Calculated properties

r²SCAN run on AlB2 (aluminum diboride) (P6/mmm, hexagonal) finished: density = 3.19 g/cm^3, cohesive energy per atom = 5.36 eV atom⁻¹, total density of states (TDOS) at EF = 0.116 per eV per atom; vs observed: density = 3.19 g/cm³ (hexagonal, X-ray)
r²SCAN run on LiMg2Ga4 (I4/mmm, tetragonal) finished: hyperbolic bandwidth = 0.00 eV, metric chroma (C*) = 3, L* = 92, color coordinate a* = -2, CIELAB b* = -1, minimum plasma frequency over polarization directions = 6.02 eV
r²SCAN run on Nb2BSe (P63/mmc) finished: net magnetic moment μ = 0.00 μ_B/atom
r²SCAN run on SnWO4 (tin tungstate) (P213, cubic) finished: net magnetic moment μ = 0.00 μ_B/atom
r²SCAN run on Zr3NiRuRhIn3 (P-6) finished: average volume per atom = 18.5 Å³ per atom
a photodiode's simulation (drift-diffusion from r²SCAN and HSE06, with an input set by hand) run on Th5SnO12 (Pca21, orthorhombic), wavelength: 248, thickness: 2000, diameter: 80, bias: 5, gap: HSE06, bands: semilocal, shift: 0.34 (remark: with an input set by hand) finished: PD bandwidth = 2.08 GHz, QE at 248 nm = 91 %, bandwidth-efficiency product (BEP) = 1.90 GHz, J_sat = 647.2 A/cm²
r²SCAN+rVV10 run on K2MnV2O7 (P42/mnm, tetragonal) finished: B0 = 40 GPa
HSE run on ordered GeSe0.25S0.75 (P-1, triclinic) finished: electron complexity factor (HSE06) = 7.3, smallest principal electron effective mass (HSE06) = 0.39 m₀, effective mass m* of electrons along the axis of largest mass from the HSE06 hybrid functional = 0.72 m₀, minimum vertical separation between the two lowest conduction bands near the CBM (HSE06) = 0.02 eV, assured electron Fermi-surface complexity factor Nv*K* at the HSE06 level = 3.3, assured DOS mass md* for electrons from HSE06 = 0.76 m₀
HSE run on AlIrO3 (P63/mmc, hexagonal) finished: calculated smallest direct band-gap energy Eg,dir = 4.01 eV, calculated Eg^SOC = 3.90 eV, density = 9.00 g/cm^3, decomposition energy ΔEd (compound minus competing phases) = 52 meV atom⁻¹
r²SCAN run on NbP2 (niobium diphosphide) (C2/m, monoclinic), (1 1 1) surface finished: WF = 4.68 eV
HSE run on AcZnAsO (P4/nmm) finished: net magnetic moment μ = 0.00 μ_B/atom
rev-vdW-DF2 run on BiSbAsTe3SI (R3m) finished: density = 6.26 g/cm^3, decomposition energy ΔEd (compound minus competing phases) = 24 meV atom⁻¹
r²SCAN run on Ir2Ga3 (P-3m1, trigonal) finished: net magnetic moment μ = 0.00 μ_B/atom
r²SCAN+U run on Bi4Cr3RhO12 (R3) finished: net magnetic moment μ = 0.15 μ_B/atom
r²SCANh run on alpha-bismuth triborate (C2, monoclinic) finished: calculated smallest direct band-gap energy Eg,dir = 5.80 eV, calculated Eg^SOC = 4.81 eV, density = 4.95 g/cm^3, decomposition energy ΔEd (compound minus competing phases) = 13 meV atom⁻¹; vs observed: band gap = 4.55 eV (single crystal), density = 4.8969 g/cm³ (single crystal)
Boltzmann equation in PET-MAD, on a structure that the potential relaxed and DFT didn't run on Al3Ge2Sb3 (R3m, rhombohedral), temperature: 300 finished: coherence (tunnelling) conductivity normalised to total κL at 300 K (BTE, MLIP force constants) = 0.26 %, relative contribution of four-phonon processes to the scattering of heat-carrying modes at 300 K, from the Boltzmann transport equation with a machine-learned potential = 16.5 %, thermal-conductivity-weighted median phonon mean free path at 300 K from the BTE with a machine-learning interatomic potential = 292.0 nm, κL along a at 300 K (MLIP, BTE) = 27.33 W/m·K, lattice thermal conductivity along the b axis at 300 K from the Boltzmann transport equation with a machine-learning potential = 27.33 W/m·K, lattice thermal conductivity κL in the c direction at 300 K from the phonon BTE with a machine learning interatomic potential = 24.69 W/m·K
HSE run on B2F4 (diboron tetrafluoride) (P21/c, monoclinic) finished: calculated smallest direct band-gap energy Eg,dir = 6.79 eV
r²SCAN run on YAg2Zn2V3O12 (1 1 0) (I41/acd, tetragonal) finished: surface energy γ = 0.79 J/m²
HSE run on ZnGaON (P3m1, trigonal) finished: average volume per atom = 11.6 Å³ per atom
r²SCAN run on RbTeO3 (Fm-3m) finished: density = 6.17 g/cm^3, decomposition energy ΔEd (compound minus competing phases) = 138 meV atom⁻¹, cohesive energy per atom = 3.58 eV atom⁻¹
r²SCAN with the gap of HSE06, with independent particles run on Mg3GaN3 (P2/m, monoclinic), gap: HSE06, wavelength: 193, period: 100, width: 30, height: 150 finished: refractive index n of the film at 193 nm = 2.42, 193 nm k value of the film = 1.15
perturbation theory (r²SCAN+U) run on Ag3Cu8AuO6 (C2/m), temperature: 600, bands: hse06, carriers: electrons, doping: 19 finished: optical dielectric constant (AMSET input) = 7.1
r²SCAN run on Ta4W2ReB2 (Cmmm, orthorhombic) finished: average volume per atom = 14.1 Å³ per atom
r²SCAN run on In14O15 (Cm, monoclinic) finished: net magnetic moment μ = 0.00 μ_B/atom
r²SCAN run on Ni3ZnSi2 (P6/mmm, hexagonal), spin-orbit: if heavy finished: r2SCAN square-wire resistivity ρ (w = 8 nm, T = 300 K, any SOC correction included) = 10.2 μΩ cm
r²SCAN+U+rVV10 run on FeSb2C6O6F12 (P4/mnc, tetragonal) finished: B0 = 17 GPa
an independent-particle absorption spectrum (r²SCAN+rVV10, shifted to HSE06's gap) run on perovskite SrHfS3 (Pnma), gap: HSE06, wavelength: 248, thickness: 500 finished: calculated offset of the absorption edge above Eg = 0.06 eV, 248 nm refractive index = 1.74, birefringence Δn at 248 nm = 0.171
Boltzmann equation in r²SCAN run on GaO (Imm2) finished: relative coherence contribution to the lattice thermal conductivity at 300 K (BTE, r2SCAN) = 0.20 %, ratio of κL in the most conductive direction to that in the least conductive at 300 K (Boltzmann transport, r²SCAN) = 1.89, lattice thermal conductivity along the least conductive direction at 300 K (r2SCAN) = 22.8 W/m·K, mean phonon Γ/ω at 300 K (r2SCAN BTE) = 0.77 %, r2SCAN BTE lattice thermal conductivity at 300 K, averaged over x, y and z = 32.72 W/m·K
r²SCAN+rVV10 run on Ca2CdBi2 (Pnma, orthorhombic) finished: κL along a at 300 K (BTE, r2SCAN) = 0.62 W/m·K, b-axis lattice thermal conductivity at 300 K from the Boltzmann transport equation with r2SCAN = 0.99 W/m·K, lattice contribution to the c-axis thermal conductivity at 300 K from Boltzmann transport theory at the r2SCAN level = 0.79 W/m·K, Λ50 at 300 K (phonon BTE, r2SCAN) = 25.1 nm, Tr(κL)/3 of the isotopically pure material at 300 K (BTE, r2SCAN functional) = 0.81 W/m·K, four-phonon scattering fraction for heat-carrying modes at 300 K from the Boltzmann transport equation with r2SCAN = 16.4 %
Boltzmann equation in PET-MAD, on a structure that the potential relaxed and DFT didn't run on chalcopyrite MgSiN2 (I-42d), temperature: 300 finished: coherence (tunnelling) conductivity normalised to total κL at 300 K (BTE, MLIP force constants) = 0.76 %, relative contribution of four-phonon processes to the scattering of heat-carrying modes at 300 K, from the Boltzmann transport equation with a machine-learned potential = 2.0 %, thermal-conductivity-weighted median phonon mean free path at 300 K from the BTE with a machine-learning interatomic potential = 107.7 nm, κL along a at 300 K (MLIP, BTE) = 56.60 W/m·K, lattice thermal conductivity along the b axis at 300 K from the Boltzmann transport equation with a machine-learning potential = 56.60 W/m·K, lattice thermal conductivity κL in the c direction at 300 K from the phonon BTE with a machine learning interatomic potential = 51.54 W/m·K; vs observed: MgSiN2 (Pna21): thermal conductivity = 23 W/(m K) (polycrystal, 300 K), thermal conductivity = 23 W/(m K) (ceramic, 300 K)
r²SCAN run on Y3S4 (I4/mmm, tetragonal) finished: average volume per atom = 23.7 Å³ per atom
r²SCAN run on YZr2N3 (P-3m1, trigonal), spin-orbit: if heavy finished: r2SCAN square-wire resistivity ρ (w = 8 nm, T = 300 K, any SOC correction included) = 29.6 μΩ cm